| Formula | Space group | System | observed | Theory | Result |
|---|---|---|---|---|---|
| BaTiSi3O9 | P-6c2 | - | volume 13.31 Å³/atom (diffraction) | DFT-LDA | volume 13 Å³/atom |
| B1 BaTe | - | on the r2SCAN+rVV10 structure | - | G₀W₀@r2SCAN | theoretical least direct gap 3.43 eV |
| K3B6O10Cl | R3m | - | volume 12.99 Å³/atom (296 K, diffraction) | HSE | volume 13 Å³/atom |
| iseite (Mn2Mo3O8) | - | - | ordered moment 4.3 μB (for Mn, 4.2 K, neutron powder diffraction) | r2SCAN+U | spin moment of Mn 4.17 μB; spin moment of Mo 0.03 μB |
| TlSe-type TlS | - | - | volume 25.76 Å³/atom (diffraction) | RPBE | volume 31 Å³/atom |
| half-Heusler LaPdBi | - | - | - | SCAN | elastic constant C33 143 GPa; elastic constant C44 31.9 GPa; elastic constant C66 31.9 GPa |
| double perovskite Ca2AlNbO6 | - | - | a = 5.377, b = 5.416 Å (295 K, neutron powder diffraction, on the paper's own axes) | r²SCAN | lattice constant a 5.360 Å; lattice constant b 5.425 Å; lattice constant c 9.296 Å; cell angle β 125.08 degrees |
| cubic Pb | #225 | - | a = 4.949 Å (293 K) | vdW-DF-cx | lattice constant a 4.942 Å |